Simulation summary

Ti<sub>2</sub>BN [Cmcm]; hybrid DFT (HSE06); theoretical bandgap energy: 0.00 eV
Ca<sub>2</sub>Nb<sub>2</sub>O<sub>7</sub> [C2/m]; hybrid DFT (HSE06); theoretical minimum direct band gap: 5.806 eV
MgTi [P-6m2]; DFT (PBEsol); electron-phonon resistivity at 300 K: 51.6 micro-ohm cm
Hg3Al3Sb3SO2 [Cm]; r²SCAN+D3(BJ) (remark: doubtful); orientationally averaged effective hole mass (harmonic average): 0.342 m_e
CaCuO<sub>2</sub> [P4/mmm], uniaxial strain ε = -2% along [100]; DFT (r2SCAN); electronic DOS in a window of about ±0.2 eV centered on the Fermi energy: 0.170 states/eV per atom; ⟨v<sub>F</sub>⟩: 6.877 10⁵ m/s; strain energy: 3.903 meV/atom; σ<sub>uniaxial</sub> (tensile > 0): -5.493 GPa
3R-MoSe<sub>2</sub>, uniaxial strain ε = -2% along [11-20]; PBEsol+DMFT; theoretical bandgap energy: 1.04 eV [observed: MoSe2 (R3m): optical gap = 1.54 eV (nanostructure, 1 layer, photoluminescence)]
TiNbSe [P4/nmm]; rev-vdW-DF2; electronic DOS in a window of about ±0.4 eV centered on the Fermi energy: 0.679 states/eV per atom
Be<sub>2</sub>ZnCdSe<sub>4</sub> [Pm]; PET-OMat-S (machine-learned potential); Hill-averaged shear modulus G<sub>H</sub>: 30.61 GPa; Young's modulus E in the Hill approximation: 78.18 GPa; maximum zone-centre phonon frequency ω<sub>max</sub> of the modelled cell: 511.1 cm^-1; excess enthalpy over a mechanical mixture of Pmn21 BeZnSe<sub>2</sub> and Pmn21 BeCdSe<sub>2</sub>: 5.945 meV/atom; Hill-averaged Poisson ratio: 0.277; polycrystalline longitudinal sound velocity: 4.487 km/s
Ca2Si [Fm-3m]; r²SCANh; theoretical bandgap energy: 1.17 eV [observed: Ca2Si (Pnma): band gap = 0.9 eV (298 K, from conductivity slope or optical absorption edge, not stated which)]
GaAlN<sub>2</sub> [P3m1]; hybrid DFT (HSE06) (remark: doubtful: it includes the strain energy of another functional's geometry); relative energy vs. the R3m polymorph: -13.99 meV/atom
Ti<sub>2</sub>GeN [P6<sub>3</sub>/mmc]; optB88-vdW; softest optical mode frequency at q = 0 (negative if unstable): 92.91 cm^-1
Sc<sub>2</sub>InTe [R3m]; DFT (PBEsol); compression modulus: 64 GPa
Pt<sub>2</sub>CuAl [I4/mmm]; hybrid DFT (HSE06); volume per atom: 13.8 Å³ per atom
SrBaNH [R3m]; hybrid DFT (HSE06); volume per atom: 21.8 Å³ per atom
tetragonal SiS<sub>2</sub> [I-42d], uniaxial strain ε = +2.25% along [110]; DFT (PBEsol); volume per atom: 21.9 Å³ per atom [observed: unstrained SiS2 (I-42d): volume = 21.34 Å³/atom (diffraction)]
MoWO<sub>5</sub> [Amm2]; r²SCAN-L; theoretical bandgap energy: 0.00 eV
LaAgSi [I4<sub>1</sub>md], biaxial ε<sub>∥</sub> = +1.2%, (001) plane; DFT (r2SCAN); softest optical mode frequency at q = 0 (negative if unstable): 68.15 cm^-1
Ag<sub>2</sub>HfP<sub>2</sub> [P-3m1]; DFT (LDA); volume per atom: 17.2 Å³ per atom
Cd<sub>4</sub>SnS<sub>5</sub> [I4/mmm], under 0.5 GPa; MS0; electronic DOS in a window of about ±0.2 eV centered on the Fermi energy: 0.086 states/eV per atom
MgH<sub>4</sub>O<sub>2</sub>I<sub>2</sub> [C2/m]; DFT (PBEsol); orientationally averaged effective hole mass (harmonic average): 0.938 m_e
HfZrMn<sub>4</sub> [F-43m]; DFT (PBEsol); theoretical bandgap energy: 0.00 eV
AuNiP [P4/nmm]; WC; electronic DOS in a window of about ±0.2 eV centered on the Fermi energy: 0.722 states/eV per atom
PdNi2Sn [P4/mmm]; DFT (PBEsol) (remark: doubtful: the average over energy may be far from the value at the Fermi level itself, and can even change the other way); electronic DOS in a window of about ±0.2 eV centered on the Fermi energy: 0.588 states/eV per atom
WRuAl2 [Amm2]; DFT (PBEsol) (remark: without LO-TO splitting); maximum zone-center phonon frequency (no LO-TO splitting): 397 cm^-1
Si<sub>2</sub>Ge<sub>3</sub>C [Cm]; DFT (PBEsol); compression modulus: 101 GPa
Cr<sub>2</sub>InGaO<sub>8</sub> [Imm2]; DFT (PBEsol); theoretical bandgap energy: 0.00 eV
GeO<sub>2</sub> [Pna2<sub>1</sub>], uniaxial strain ∥ [100]: +1%, transverse dimensions constant; DFT (PBEsol); softest optical mode frequency at q = 0 (negative if unstable): 85.92 cm^-1; ⟨ε<sub>∞</sub>⟩: 2.867; n<sub>avg</sub> (long-wavelength limit, mean over directions): 1.693 [observed: unstrained GeO2 (P42/mnm): electronic permittivity = 4.4 (along c); unstrained GeO2 (amorphous): refractive index = 1.607 (at 589 nm)]
CaAl<sub>2</sub>Te<sub>4</sub> [I422]; rev-vdW-DF2 (remark: doubtful); orientationally averaged effective hole mass (harmonic average): 0.478 m_e
Ba4TeS3 [Pm-3m]; DFT (PBEsol); isotropic average of the lattice thermal conductivity tensor at 300 K: 2.768 W/m·K; average κ<sub>L</sub> at 300 K (isotopically pure): 2.778 W/m·K
CNH6F [R3m], +0.5% biaxial strain in the (0001) plane; HSE06+D3; a: 4.390 angstrom; theoretical density: 1.149 g cm⁻³; mean NN distance: 1.127 angstrom; shortest F–neighbor distance in the first coordination shell: 1.600 angstrom; distance from fluorine to the furthest atom in its first coordination sphere: 1.600 angstrom; strain perpendicular to the (0001) plane: -0.521 %
In4N3P [P3m1]; DFT (PBEsol); theoretical density: 6.273 g cm⁻³; mean NN distance: 2.203 angstrom; a: 3.659 angstrom; cell length c: 12.15 angstrom; mean first-shell distance at the In site: 2.193 angstrom
Zr<sub>2</sub>VIn<sub>3</sub> [R-3m], with the lattice vectors of Zr<sub>2</sub>VAl<sub>3</sub>; DFT (PBEsol); softest optical mode frequency at q = 0 (negative if unstable): 43.74 cm^-1